Calculated properties

| crystal | symmetry | case | theory | remark | result | experimental value |
|---|---|---|---|---|---|---|
| Ta2WMo3C6 | Cm, monoclinic | under uniaxial strain of +4.5% in the [001] direction | DFT (LDA) | - | N(E) within ~0.4 eV of EF 0.454 states/eV per atom | - |
| MnCo2NiB2 | Cm, monoclinic | - | DFT-PBEsol | - | N(E) within ~0.2 eV of EF 1.002 states/eV per atom; spin polarization near the Fermi level -25.06 %; largest atomic spin magnetic moment 1.846 Bohr magnetons | - |
| cubic strontium titanium oxide | Pm-3m, cubic | at a pressure of 3 GPa | rigid-ion Morse (force field) | - | volume per atom 11.9 Å3/atom | SrTiO3 (Pm-3m) at ambient pressure: volume 11.85 Å³/atom (diffraction) |
| MgCdNi4O8 | I-4m2 | - | DFT-PBE | - | ρ 5.511 g/cm³; average distance from each atom to its closest neighbor 1.962 Å; unit cell dimension a 5.858 Å; c-axis length 8.772 Å; mean distance d_avg of the 4 nearest atoms from the Mg site 2.028 Å | - |
| CaMgS2 | P4/mmm, tetragonal | - | DFT-PBEsol | - | G_Hill 45.62 GPa; Young's modulus (Voigt–Reuss–Hill average) 111.9 GPa; single-crystal elastic constant C11 127.1 GPa; single-crystal elastic constant C12 47.45 GPa; single-crystal elastic constant C13 29.96 GPa | - |
| Cd3SeTe2 | I-4m2 | -1.2% uniaxial strain along [100] | DFT-PBEsol | - | hole effective mass (harmonic mean over directions) 0.119 m0; elastic strain energy 0.683 meV/atom; uniaxial normal stress (compression negative) -0.505 GPa | - |
| W6Ir5Pt | Pmm2, orthorhombic | at a pressure of 10 GPa | DFT-r2SCAN | - | volume per atom 14.6 Å3/atom | - |
| Nb3Si | Pm-3n, cubic | at the lattice parameters of Mo3Si | PET-OMat-S (machine-learned potential) | - | G_Hill 120.5 GPa; Young's modulus (Voigt–Reuss–Hill average) 321.4 GPa; single-crystal elastic constant C11 512.5 GPa; single-crystal elastic constant C12 225.9 GPa; single-crystal elastic constant C44 107.4 GPa; polycrystalline Poisson's ratio ν (Hill average) 0.333 | - |
| InAlPAs | Pmm2, orthorhombic | - | DFT-PBE | doubtful | ε∞ (isotropic average) 10.77 | - |
| InLiO | Pmmm, orthorhombic | at a pressure of 9 GPa | DFT-PBEsol | - | ρ 6.350 g/cm³; average distance from each atom to its closest neighbor 2.082 Å; mean distance d_avg of the 2 nearest atoms from the Li site 2.028 Å | - |
| LuAl3O6 | R3, rhombohedral | at the lattice parameters of GaAl3O6 | DFT-PBE | - | average distance from each atom to its closest neighbor 1.867 Å; mean distance d_avg of the 6 nearest atoms from the Lu site 2.210 Å | - |
| CdSn5O6 | - | sheet, on the lattice of MgSn5O6 | DFT-PBEsol | doubtful | EA 3.48 eV | - |
| MgCd2Zn2Te5 | Imm2, orthorhombic | +1% (001) biaxial strain | DFT-PBEsol | - | me* 0.09 m0 | - |
| Sr | Im-3m | - | DFT-PBE | - | unit cell dimension a 4.756 Å; ρ 2.705 g/cm³; average distance from each atom to its closest neighbor 4.119 Å | a = 4.84 Å (BCC, above 557 C), density 2.52 g/cm³ (γ, bcc, high-temperature phase, actual measurement temperature unclear) |
| SnSi4C5 | P3m1 | +0.75% biaxial strain in the (0001) plane | DFT-PBEsol | - | volume per atom 11.6 Å3/atom | - |
| BiSbTe3 | - | atomically thin sheet | HSEsol | - | calculated bandgap 1.10 eV | - |
| Ag2Al2SeS3 | C2, monoclinic | -1.5% (001) biaxial strain | DFT-PBEsol | - | maximum distance from Ag to its first-shell neighbors 2.625 Å; strain component in the direction normal to (001) 1.792 % | - |
| ScGaAlN3 | Cmcm, orthorhombic | - | mBJ | - | hole effective mass (harmonic mean over directions) 0.537 m0 | - |
| Sn4SSe2Te | Pmmm, orthorhombic | - | DFT-PBEsol | - | bulk modulus B 55 GPa | - |
| ZnHgSeTe | R3m, rhombohedral | - | SevenNet-0 (machine-learned potential) | - | G_Hill 12.06 GPa; Young's modulus (Voigt–Reuss–Hill average) 32.98 GPa; single-crystal elastic constant C11 57.94 GPa; single-crystal elastic constant C12 31.60 GPa; single-crystal elastic constant C13 31.44 GPa; single-crystal elastic constant C33 70.71 GPa | - |
| zinc-blende InP | F-43m | +1.5% uniaxial strain along [110] | DFT-r2SCAN | - | ρ 4.673 g/cm³; average distance from each atom to its closest neighbor 2.558 Å; minimum first-shell distance around P 2.558 Å; maximum distance from P to its first-shell neighbors 2.568 Å; avg. transverse strain εT -0.415 % | unstrained InP (F-43m): density 4.79 g/cm³ (300 K) |
| InGa3N2As2 | Pm, monoclinic | +1.5% (001) biaxial strain | DFT-PBEsol | - | volume per atom 17.7 Å3/atom | - |
| MgZn2 | Fd-3m, cubic | at the lattice parameters of MgCu2 | DFT-PBEsol | - | N(E) within ~0.2 eV of EF 0.194 states/eV per atom | - |
| Si5GeN8 | Cc, monoclinic | under uniaxial strain of -0.8% in the [100] direction | DFT-PBEsol | - | me* 0.51 m0 | - |